At the PBE level, ordered Cd0.5Hg0.5S (R3m) (+0.5% uniaxial strain parallel to [11-20]) shows a mean atomic volume of 26.5 Å^3/atom.
According to MACE-MPA-0 (machine-learned potential), VRuSi (F-43m) has a mean atomic volume of 15.9 Å^3/atom.
At the PBE level, CuPt-ordered InP0.5As0.5 shows a mean atomic volume of 28.4 Å^3/atom.
According to MACE-MPA-0 (machine-learned potential), ordered Sn0.75Si0.25O2 (R-3) (+1% (0001) biaxial strain) has a mean atomic volume of 10.5 Å^3/atom.
At the EAM (force field) level, Co2CuAl2 (R3m) shows a mean atomic volume of 13.3 Å^3/atom.
At the GFN1-xTB (tight binding) level, 3R-WS2 (R3m) shows a mean atomic volume of 16.9 Å^3/atom. When it is measured, the volume is 17.74 Å³/atom (diffraction).
According to PBEsol, D022 TiAl3 (+1.5% (001) biaxial strain) has a mean atomic volume of 16.0 Å^3/atom.
According to GFN1-xTB (tight binding), GeSi7 (R3) has a mean atomic volume of 20.5 Å^3/atom.